Calculated properties

We ran GGA-PBE on TaWC2 in R-3m, No. 166 (+1.6% uniaxial strain along [1-100]) and found that its volume is 11 Å³ per atom. We ran GGA-PBEsol on KCrF3 in Pm-3m (at 2 GPa) and found that its volume is 14 Å³ per atom. In experiments on KCrF3 (I4/mcm) at ambient pressure, the volume is 14.69 Å³/atom (diffraction).